Simulation summary

Crystal; Symmetry; Theory; Remark; Result; experimental value
CsSnI2Br perovskite; P4/mmm; r2SCAN+rVV10; -; "mass density 4.43 g/cm³; energy relative to competing phases 25 meV/atom; E_coh per atom 2.87 eV atom⁻¹"; -
SrMn2O4; I4_1/a, tetragonal; r2SCAN+U+rVV10; -; "maximum atomic magnetic moment μ_max 3.21 μB; μ_0M_s 0.00 T; ferromagnetic stabilization energy relative to the lowest competing magnetic order -37.3 meV per magnetic atom"; -
Rb3CuC4; R-3m, rhombohedral; DFT-HSE06; -; theoretical band gap 4.08 eV; -
Re2Ir3Cu; Amm2, orthorhombic; DFT-r2SCAN; -; "modulus of elasticity in shear 148 GPa; Young's modulus 389 GPa"; -
SbTeI; P3m1, trigonal; r2SCAN+rVV10; -; "mass density 5.72 g/cm³; energy relative to competing phases -27 meV/atom; E_coh per atom 2.51 eV atom⁻¹"; SbTeI (Pnma): density = 5.96 g/cm³ (298 K, X-ray)
LiCo3Rh4; P-6m2, hexagonal; DFT-r2SCAN; -; E_form 0.02 eV atom⁻¹; -
BaCuBSe3; P2_1/c, monoclinic; DFT-r2SCAN; -; "mass density 4.83 g/cm³; energy relative to competing phases 81 meV/atom; E_coh per atom 4.17 eV atom⁻¹"; -
Li2MnF5; P-1, triclinic; r2SCAN+rVV10; -; "maximum atomic magnetic moment μ_max 3.21 μB; μ_0M_s 0.56 T; ferromagnetic stabilization energy relative to the lowest competing magnetic order 0.0 meV per magnetic atom"; -
Li2AlCrO4; R-3m; r2SCAN+U; -; E_form -2.69 eV atom⁻¹; -
CoThI6; R-3, rhombohedral; r2SCAN+U+rVV10; -; "mass density 5.67 g/cm³; energy relative to competing phases 79 meV/atom"; -
NdMn6Sn6; Immm, orthorhombic; DFT-r2SCAN; 4f moments left out; magnetic moment per atom 1.65 μB per atom; saturation moment per atom = 1.154 μB (2 K, magnetization isotherms)
MnFe4F15; C2; r2SCAN+U; -; "maximum atomic magnetic moment μ_max 4.08 μB; μ_0M_s 0.00 T; ferromagnetic stabilization energy relative to the lowest competing magnetic order -106 meV per magnetic atom"; -